## GaAlN2 in P4/mmm, +3% uniaxial strain along [100], other dimensions held
AM05 results
calculated band gap: 0.90 eV

## AuAg in Pmma
WC results
density of states within about 0.4 eV of the Fermi level: 0.290 states/eV per atom

## Hf2Ir2BiSb in P-4m2
DFT-HSE06 results
calculated band gap: 0.87 eV

## GeSb2Te4 in R3m, +2.25% shear strain between [1-100] and [0001]
r²SCAN+rVV10 results
mean distance to the nearest neighbour: 2.960 Å
shortest distance from Ge to its first shell of neighbours: 2.813 Å
longest distance from Ge to its first shell of neighbours: 2.813 Å

## MoTaSe4 in P-6m2, on the lattice of MoVSe4
r²SCAN+D3(BJ) results
lowest optical phonon at the zone centre (negative if imaginary): 24.41 cm⁻¹

## Rb2Pt in Fm-3m
TASK results
electron effective mass: 0.79 m_e

## BaRh2Cu3 in P6/mmm, on the lattice of BaRh2Zn3
r²SCAN+SOC results
density of states within about 0.2 eV of the Fermi level: 0.943 states/eV per atom

## BaZrSe3 in Cmmm, on the lattice of BaZrS3
DFT-HSE06 results
calculated band gap: 0.39 eV

## Ir2SnPb3 in Pn-3m, +3% shear strain between [001] and [110]
DFT-r2SCAN results
lowest optical phonon at the zone centre (negative if imaginary): 43.24 cm⁻¹

## IrB in Cmcm
DFT (LDA) results
density of states within about 0.2 eV of the Fermi level: 0.193 states/eV per atom
mean Fermi velocity: 6.022 10⁵ m/s

## Cr7Ge in Pm-3
DFT-HSE06 results
density of states within about 0.2 eV of the Fermi level: 0.436 states/eV per atom

## MoPt2 in Immm, -1.6% biaxial strain in the (100) plane
OFR2 results
volume: 14.7 Å³/atom
experiment: unstrained MoPt2 (Immm): volume 15.06 Å³/atom (diffraction)

## ZrSeTe in C2/m, +0.8% uniaxial strain along [100]
r²SCAN+rVV10 results
volume: 28.7 Å³/atom

## MoN in P6_3/mmc, at 4.5 GPa
DFT-r2SCAN results
lattice constant a: 2.834 Å
lattice constant c: 11.35 Å
density: 9.250 g/cm³
mean distance to the nearest neighbour: 2.148 Å
shortest distance from N to its first shell of neighbours: 2.130 Å
longest distance from N to its first shell of neighbours: 2.202 Å
experiment: MoN (phase not stated) at ambient pressure: density 9180 kg/m³

## Mg2BeZn3Te6 in P3m1
DFT-r2SCAN results
remark: without LO-TO splitting
highest zone-center phonon: 458 cm-1

## GeSn2Te3 in C2/m
DFT-HSE06 results
calculated band gap: 0.30 eV

## Ca2CdZn2Te5 in I-4m2
DFT-HSE06 results
remark: without LO-TO splitting
highest zone-center phonon: 243 cm-1

## rock-salt GaTe
MS2 results
density of states within about 0.2 eV of the Fermi level: 0.375 states/eV per atom
mean Fermi velocity: 12.07 10⁵ m/s

## Sr2CaIn3Bi6 in C2/m
DFT-r2SCAN results
shortest distance from Sr to its first shell of neighbours: 3.502 Å
longest distance from Sr to its first shell of neighbours: 3.609 Å

## GeTe2 in P-3m1
SCAN+rVV10 results
density of states within about 0.2 eV of the Fermi level: 0.537 states/eV per atom

## Mn5S4Se in Cm, on the lattice of Cd5S4Se
SevenNet-0 (machine-learned potential) results
remark: without LO-TO splitting
highest zone-center phonon: 240 cm-1

## MoSSe in Cm
CHGNet 0.3.0+D3(BJ) (machine-learned potential) results
remark: without LO-TO splitting
highest zone-center phonon: 379 cm-1
experiment: MoSSe (Janus 2H-type monolayer, P3m1): highest zone-centre phonon 444 cm⁻¹ (monolayer, 10 K, Raman)

## MgCdGe2Bi4 in I-4
TM results
remark: doubtful: it includes the strain energy of another functional's geometry
formation energy: 0.21 eV/atom

## Pd5Hf in Cmmm, on the lattice of Pd5Zn
DFT-HSE06 results
calculated band gap: 0.00 eV